| Formula | Symmetry | System | Theory | Remark | Result | measured |
|---|---|---|---|---|---|---|
| TiTa3N4 | R-3m | at 2 GPa | SCAN | - | density of states within about 0.2 eV of the Fermi level 0.428 states/eV per atom | - |
| NbSe2 | #160 | under 8 GPa pressure | optB88-vdW | - | density of states within about 0.2 eV of the Fermi level 0.861 states/eV per atom; mean Fermi velocity 2.635 10⁵ m/s | - |
| ordered W0.75Mo0.25S2 | #44 | - | PBE+D3(BJ) | - | volume 17.4 Å³/atom | - |
| GaAl2BN4 | P3m1 | - | DFT-PBE | - | computed smallest direct gap 3.553 eV | - |
| CoPtGeSi | #4 | +2.4% [100] uniaxial strain | AM05 | - | computed band gap 0.00 eV | - |
| LiFe5O4F8 | Cmmm | - | DFT-r2SCAN | - | net moment 0.28 μB/atom | - |
| HfSi2 | #139 | - | DFT-r2SCAN | without LO-TO splitting | top optical phonon 292 cm-1 | - |
| ZrS2 | #164 | under biaxial strain of -1% in the (0001) plane | PBE+D3(BJ) | without LO-TO splitting | top optical phonon 332 cm-1 | unstrained ZrS2 (1T trigonal (phase I), P-3m1): highest zone-centre phonon = 332.7 cm⁻¹ (powder, Raman scattering) |
| CuMnO2 | #2 | under biaxial strain of -1.2% in the (100) plane | DFT-PBEsol | - | mean electron mass 0.83 m_e | - |
| half-Heusler HfPtGe | - | - | DFT (LDA) | - | volume 18.6 Å³/atom | - |
| wurtzite AlN | #186 | under biaxial strain of -0.75% in the (0001) plane | AM05 | - | volume 10.4 Å³/atom | unstrained AlN (P63mc): volume = 10.43 Å³/atom (diffraction) |
| FeCoMn | #156 | - | PET-OMat-S (machine-learned potential) | - | bulk modulus 189 GPa | - |
| HgZn2Te3 | #156 | - | PET-OMat-S (machine-learned potential) | - | volume 31.9 Å³/atom | - |
| α-GaN | - | uniaxial [0001] strain of -1.5%, laterally clamped | DFT-PBEsol | - | computed smallest direct gap 2.002 eV | unstrained GaN (hexagonal, P63mc): band gap = 3.45 eV |
| RuCu2 | Fm-3m | on the lattice of CoCu2 | DFT-PBE | - | mean Fermi velocity 2.613 10⁵ m/s; elastic constant C11 202.7 GPa; elastic constant C12 213.2 GPa; elastic constant C44 -22.75 GPa; largest spin moment on one atom 1.317 μB | - |
| Cd4SeTe3 | P3m1 | - | PBE0@PBE | - | computed smallest direct gap 1.675 eV | - |
| ilmenite-type MgSnO3 | #148 | - | DFT-PBE | doubtful: it includes the strain energy of another functional's geometry | energy of formation -2.07 eV/atom | - |
| SrBaTi2O6 | #123 | - | DFT-PBEsol | doubtful | hole mass (harmonic mean over directions) 1.150 m_e | - |
| Ti7Pt15Ni6 | #164 | - | DFT-PBE | - | largest spin moment on one atom 0.000 μB | - |
| Sr2NF | #166 | - | DFT-PBE | - | volume 19.5 Å³/atom | - |
| GaInAsSb | #156 | - | DFT-PBEsol | - | energy of formation -0.15 eV/atom | - |
| ordered Sn0.125Si0.375Ge0.5 | #115 | +0.8% [001] uniaxial strain | GFN1-xTB (tight binding) | without LO-TO splitting | top optical phonon 341 cm-1 | - |
| Sr2BiTaO6 | Pmm2 | on the lattice of Ba2BiTaO6 | DFT-PBE | doubtful | mean electron mass 1.38 m_e | - |
| AuLiI2 | #160 | - | PET-OMat-S (machine-learned potential) | - | volume 34.0 Å³/atom | - |
| SnSi4C5 | P3m1 | - | GFN1-xTB (tight binding) | - | bulk modulus 199 GPa | - |
| Hf3TiN2 | Cc | - | DFT-PBE | - | density 11.48 g/cm³; mean distance to the nearest neighbour 2.171 Å; lattice constant a 6.387 Å; lattice constant b 10.73 Å; lattice constant c 6.063 Å; β of the conventional cell 121.7 ° | - |
| SnGeO4 | Cmmm | +1.5% biaxial strain in the (010) plane | DFT-PBE | - | lowest optical phonon at the zone centre (negative if imaginary) 131.9 cm⁻¹ | - |
| PtCo3SnS2 | R-3m | - | LDA (VWN) | doubtful | density of states within about 0.2 eV of the Fermi level 0.937 states/eV per atom; spin polarisation near the Fermi level 1.07 % | - |
| Sr4VCr6O16 | #44 | - | PBE+U | - | volume 17.4 Å³/atom | - |
| LaScSi2O7 | #5 | under biaxial strain of +0.8% in the (010) plane | DFT-PBEsol | - | mean electron mass 2.16 m_e | - |
| Mn2PdCo | Pmmm | - | DFT-r2SCAN | not the ground state | density of states within about 0.2 eV of the Fermi level 0.754 states/eV per atom; mean Fermi velocity 3.466 10⁵ m/s; spin polarisation near the Fermi level -41.57 %; largest spin moment on one atom 3.472 μB | - |
| VAsBr | #156 | uniaxial [1-100] strain of +2%, laterally clamped | PBE+D3(BJ) | - | density of states within about 0.2 eV of the Fermi level 0.710 states/eV per atom; mean Fermi velocity 1.929 10⁵ m/s; spin polarisation near the Fermi level 34.12 %; largest spin moment on one atom 0.791 μB; energy relative to the unstrained cell 1.780 meV/atom; uniaxial stress, positive in tension 1.392 GPa | - |